Simulation summary

Formula	Space group	Case	Functional	Remark	Result	lab value
rhombohedral MgBr$_2$	R$\bar{3}$m, #166	-	PET-MAD-S 1.6+D3(BJ) (machine-learned potential)	-	lowest optical phonon at the zone centre (negative if imaginary) 95.85 cm⁻¹	-
tetragonal Zr$_3$ScV$_4$Ge$_4$	I4mm, #107	-	PET-MAD-S 1.6 (machine-learned potential)	without LO-TO splitting	top optical phonon 295 cm-1	-
cubic ordered Hf$_{0.5}$Ti$_{0.5}$V$_2$	F$\bar{4}$3m, #216	-	PET-OMat-S (machine-learned potential)	-	elastic constant C11 98.12 GPa; elastic constant C12 132.1 GPa; elastic constant C44 3.04 GPa	-
rhombohedral ordered In$_{0.5}$Ga$_{0.5}$S	R3m, #160	+1% strain along [0001], no Poisson relaxation	r2SCAN+D3(BJ)	-	mean distance to the nearest neighbour 2.429 Å; shortest distance from Ga to its first shell of neighbours 2.370 Å; longest distance from Ga to its first shell of neighbours 2.442 Å	-
tetragonal Co$_5$Ni	P4/mmm, #123	-	SevenNet-0 (machine-learned potential)	-	lowest optical phonon at the zone centre (negative if imaginary) 87.40 cm⁻¹	-
tetragonal ordered Ti$_2$Sn$_{0.5}$Ge$_{0.5}$AsTe$_2$	I$\bar{4}$2m, #121	at p = 4.5 GPa	DFT (LDA)	-	density of states within about 0.4 eV of the Fermi level 0.481 states/eV per atom	-
Zr2WIn	P4/mmm	-	RPA@r2SCAN	doubtful: it includes the strain energy of another functional's geometry	energy of formation -0.15 eV/atom	-
monoclinic Ba$_2$MgAl$_2$As$_4$	C2/m, #12	-	DFT-PBEsol	-	bulk modulus 48 GPa	-
cubic Sn$_6$SiS$_8$	F$\bar{4}$3m, #216	-	DFT (r2SCAN)	doubtful	hole mass (harmonic mean over directions) 1.651 m_e	-
monoclinic ordered Sc$_{0.5}$In$_{0.25}$Al$_{0.25}$N	P2/m, #10	-	N12	-	shear modulus (Hill average) 129.9 GPa; Young's modulus (Hill average) 324.2 GPa; Poisson's ratio (Hill average) 0.248; longitudinal speed of sound in a polycrystal 8.328 km/s; transverse speed of sound in a polycrystal 4.820 km/s	-
monoclinic SbSBr	C2/m, #12	at p = 2 GPa	MACE-MPA-0+D3(BJ) (machine-learned potential)	-	volume 25.4 Å³/atom	SbSBr (Pnma) at ambient pressure: volume = 26.75 Å³/atom (diffraction)
orthorhombic ordered TiTa$_{0.5}$Nb$_{1.5}$	Cmmm, #65	-	vdW-DF-C09	-	energy of formation 0.04 eV/atom	-
tetragonal ordered TiNiGe$_{0.5}$Si$_{0.5}$	P4mm, #99	-	MACE-MPA-0 (machine-learned potential)	-	bulk modulus 156 GPa	-
AlB2-type CrB$_2$	P6/mmm, #191	biaxially strained by +0.75% in the (11$\bar{2}$0) plane	DFT (LDA)	-	net moment 0.30 μB/atom	-
hexagonal ZrTe	P$\bar{6}$m2, #187	-	HISS	-	volume 23.6 Å³/atom	volume = 23.63 Å³/atom (diffraction)
orthorhombic TaW$_3$	Cmcm, #63	-	DFT-PBEsol	-	bulk modulus 294 GPa	-
cubic RuAu$_3$	Pm$\bar{3}$m, #221	-	HISS+SOC	doubtful	density of states within about 0.2 eV of the Fermi level 0.914 states/eV per atom	-
orthorhombic FeRh	Pmma, #51	-	PBEsol+SOC	not the ground state	density of states within about 0.2 eV of the Fermi level 1.596 states/eV per atom; largest spin moment on one atom 1.833 μB; largest orbital moment on one atom, in size 0.067 μB	FeRh (CsCl type, Pm-3m): ordered moment = 3.3 μB (for Fe, antiferromagnetic phase, neutron diffraction)
tetragonal W$_8$Hg	I4/mmm, #139	-	DFT-PBEsol	-	lowest optical phonon at the zone centre (negative if imaginary) 63.14 cm⁻¹	-
tetragonal ordered SrZr$_{0.5}$Ti$_{0.5}$N$_2$	P4mm, #99	-	HSE03	-	calculated smallest direct gap 1.793 eV	-
orthorhombic NbTi$_2$C$_2$N	Amm2, #38	-	PET-OMat-S (machine-learned potential)	without LO-TO splitting	top optical phonon 577 cm-1	-
ScTeBr	C2/m	-	rVV10	-	energy of formation -1.44 eV/atom	-
hexagonal ordered CdW$_{0.5}$Mo$_{0.5}$N$_2$	P$\bar{6}$m2, #187	-	MACE-MPA-0 (machine-learned potential)	-	energy of formation -0.01 eV/atom	-
rhombohedral MgTe	R$\bar{3}$m, #166	-	PBEsol+D3(BJ)	-	calculated band gap 1.60 eV	MgTe (F-43m): band gap = 3.6 eV